We ran rMS-RPBEl on ZrTaP (P-62m, #189) and found that its density of electronic states g(E) within roughly 0.2 eV on either side of the Fermi level is 0.853 states/eV per atom.
When Hf2Cr3Mn (R-3m, #166) is calculated with r2SCAN, the lattice parameter a is 4.962 Å, the cell length c is 12.15 Å, the density ρ is 10.92 g/cm3, the average nearest-neighbor distance ⟨d_NN⟩ is 2.622 Å, the shortest Mn nearest-neighbour distance is 2.481 Å and the longest Mn bond length in the first coordination shell is 2.481 Å.
When chalcopyrite copper aluminum selenide ((100) plane strained biaxially by +2%) is calculated with r2SCAN, the atomic volume is 21.9 A^3/atom. Measurements on unstrained CuAlSe2 (I-42d) find a volume of 21.54 Å³/atom (diffraction).
We ran LDA on CoNiCu (I4mm, #107) and found that its atomic volume is 10.3 A^3/atom.
We ran HSE06 on gamma-copper monobromide and found that its atomic volume is 23.7 A^3/atom. In the lab, CuBr (F-43m) shows a volume of 23.09 Å³/atom (diffraction).
When HfZr2VN4 (Pmmm, #47) (constrained to the HfZr2TiN4 lattice) is calculated with PBEsol (remark: doubtful), the maximum local spin moment is 1.086 μ_B.
We ran PET-OMat-S (machine-learned potential) on CaCdBr2 (R-3m, #166) (remark: doubtful: it relaxed to a cell whose proportions differ from the given one's by over 8%) and found that its Hill-averaged shear modulus G_H is 2.68 GPa, its Hill Young's modulus E_H is 7.26 GPa, its elastic stiffness coefficient c11 is 19.30 GPa, its elastic stiffness coefficient c12 is 5.30 GPa, its elastic stiffness coefficient c13 is 4.75 GPa and its elastic stiffness coefficient c33 is 11.00 GPa.
When HgAlTeBr (P3m1, #156) is calculated with DD-r²SCANH, the calculated minimum direct band gap is 3.511 eV.
When Ti5S2Se6Te2 (P3m1) is calculated with r²SCAN+rVV10 (remark: without LO-TO splitting), the ω_max(Γ) is 362 cm^-1.
We ran r2SCAN on LaAgSi (I-4m2, #119) and found that its ΔH_f is -0.56 eV atom⁻¹.
When Pt6AuSb (Fm-3m) is calculated with LDA, the atomic volume is 15.7 A^3/atom.
When CuAlCOCl4 (P-1) (-0.5% uniaxial strain along [100]) is calculated with PET-OMat-S+D3(BJ) (machine-learned potential), the atomic volume is 22.8 A^3/atom. Measurements on unstrained CuAlCOCl4 (P-1) find a volume of 24.41 Å³/atom (298 K, diffraction).
We ran HSE06+BSE on BaAlGaB2O7 (R3) (+2.4% uniaxial strain along [11-20], other dimensions held) and found that its lowest direct exciton binding energy is 1.348 eV, its lowest dipole-allowed exciton energy is 4.680 eV and its RI at 589 nm (incl. excitons) is 1.668.
When CdHgZn2Se4 (P3m1) (at 2 GPa) is calculated with Stillinger-Weber (force field), the atomic volume is 24.4 A^3/atom.
We ran rev-vdW-DF2 on AgCuIn2Te4 (I-42m) and found that its atomic volume is 33.2 A^3/atom.
We ran HSE06 on Mg2ScGe (P4/mmm) and found that its Debye temperature from elastic wave velocities is 466.9 K.
We ran ωB97X on Ba2CaGeTe4 (P2/m) and found that its calculated minimum direct band gap is 6.460 eV.
When ordered Cd0.4Zn0.6Se (R3m, #160) is calculated with PBEsol, the lowest optical-branch frequency at the BZ center (negative for an imaginary mode) is 26.53 cm^-1.
When MgGeAs2O8 (C2/m, #12) is calculated with MACE-MPA-0+D3(BJ) (machine-learned potential), the lowest optical-branch frequency at the BZ center (negative for an imaginary mode) is 141.2 cm^-1.
We ran r2SCAN on Au2Cu2SnIn (I4mm, #107) and found that its atomic volume is 17.9 A^3/atom.
When AlB4N5 (I-4m2) is calculated with GW (G0W0 from r²SCAN), the calculated bandgap is 5.00 eV.
When monteponite (cadmium monoxide) ((001) plane strained biaxially by +2.4%) is calculated with SCAN, the atomic volume is 13.3 A^3/atom. As measured, unstrained CdO (Fm-3m) has a volume of 12.95 Å³/atom (diffraction).
When CaPbO3 (C2/m) is calculated with MACE-MPA-0+D3(BJ) (machine-learned potential), the Hill-averaged shear modulus G_H is 33.38 GPa, the Hill Young's modulus E_H is 89.85 GPa, the VRH Poisson's ratio is 0.346, the isotropic aggregate V_P is 4.713 km/s, the polycrystalline transverse sound velocity is 2.288 km/s and the Debye temperature from elastic wave velocities is 307.8 K.
We ran LDA on Ga2ScAsS3 (Cm, #8) and found that its conduction-band effective mass is 0.37 m_e.
When Y4RuZn3 (P4/mmm, #123) is calculated with r²SCAN-L, the ΔH_f is -0.39 eV atom⁻¹.
When CSi3 (P-4m2, #115) is calculated with LDA, the atomic volume is 14.3 A^3/atom.
We ran Stillinger-Weber (force field) on ZnHg3Se4 (I-42m) (remark: without LO-TO splitting) and found that its ω_max(Γ) is 294 cm^-1.
When VZn2Ga (P4/mmm, #123) is calculated with HSE06 (remark: without LO-TO splitting), the ω_max(Γ) is 270 cm^-1.
We ran PBEsol on CaInN (P4/nmm, #129) and found that its atomic volume is 17.8 A^3/atom.
When PdSiGe (Pmn21, #31) is calculated with HSE06, the ΔH_f is -0.27 eV atom⁻¹.
We ran PBEsol on Rh2PtAl (P4/mmm, #123) and found that its bulk modulus B_0 is 248 GPa.
We ran LDA on ordered Mg0.2Hg0.8Se0.4Te0.6 (I-4m2, #119) and found that its ΔH_f is -0.28 eV atom⁻¹.